- Li₆GeSbSe₂ in I4/mmm: vdW-DF3-opt2 mean atomic volume 18 Å³/atom
- LiCa3Al6O12 in R3m: r²SCAN mean atomic volume 16 Å³/atom
- Y₂CF₂ in R3̄m: r²SCAN mean atomic volume 15 Å³/atom
- MoSeS in P6₃mc: HSE06+D3 mean atomic volume 18 Å³/atom
- IrP2 in Fdd2: r²SCAN mean atomic volume 15 Å³/atom
- ε-InNi in P6/mmm: r²SCAN mean atomic volume 17 Å³/atom
- Mo₂LuKO₈ in Pbcn: r²SCAN mean atomic volume 15 Å³/atom; vs experiment: volume 14.95 Å³/atom (100 K, diffraction)
- Ga₂PbO₅ in Cmcm: HSE06 mean atomic volume 12 Å³/atom
- Fe2Al2As2O9 in Pbam: r²SCAN+U mean atomic volume 12 Å³/atom
- PbCdSiS4 in Fdd2: r²SCAN+rVV10 mean atomic volume 24 Å³/atom
- MgSi10N14 in P21/m: r²SCAN mean atomic volume 11 Å³/atom
- SnCu₅Th in Pnma: r²SCAN+rVV10 mean atomic volume 16 Å³/atom
- NbBe2C2 in P-3m1: r²SCAN mean atomic volume 9 Å³/atom
- SrCoAl4 in Pmma: r²SCAN mean atomic volume 19 Å³/atom
- Tb5Fe12As7 in P4/mmm: r²SCAN mean atomic volume 18 Å³/atom
- Mo₂TaS₆ in P6₃/mcm: r²SCAN mean atomic volume 19 Å³/atom
- NaCaSnCl5 in P1: r²SCAN+rVV10 mean atomic volume 28 Å³/atom
- Ni₅Mg₅Sb in P3m1: r²SCAN mean atomic volume 15 Å³/atom
- orthorhombic perovskite CeBaO₃ in Pnma: r²SCAN mean atomic volume 17 Å³/atom; vs experiment: volume 16.92 Å³/atom (diffraction)
- Co₂V₃SiN in Fd3̄m: r²SCAN mean atomic volume 11 Å³/atom
- MnPb₃Te₄ in Pm3̄m: r²SCAN+rVV10 mean atomic volume 32 Å³/atom
- GeSe in R-3m: r²SCAN+rVV10 mean atomic volume 25 Å³/atom; vs experiment: GeSe (Pnma): volume 22.91 Å³/atom (diffraction)
- Al₂Fe₇Ti₂Si in Immm: r²SCAN mean atomic volume 12 Å³/atom
- HgGe6SiSb2 in I-4m2: r²SCAN mean atomic volume 26 Å³/atom
- Cs4OAt2 in Pbam: r²SCAN+rVV10 mean atomic volume 47 Å³/atom
- CdNaSb in Pbca: r²SCAN mean atomic volume 27 Å³/atom
- Bi₃LuPbSi₃O₁₃ in P6₃: r²SCAN mean atomic volume 14 Å³/atom
- Nb₂TaLiNa₂O₆ in P3m1: r²SCAN mean atomic volume 10 Å³/atom
- HgKSbTe₃ in Pmn2₁: r²SCAN mean atomic volume 39 Å³/atom
- YGe2 in I41/amd: r²SCAN mean atomic volume 22 Å³/atom
- Ge₂Se₃ in R3̄m: vdW-DF3-opt2 mean atomic volume 22 Å³/atom
- Ir₅In₃S₁₂ in C2/c: r²SCAN+rVV10 mean atomic volume 20 Å³/atom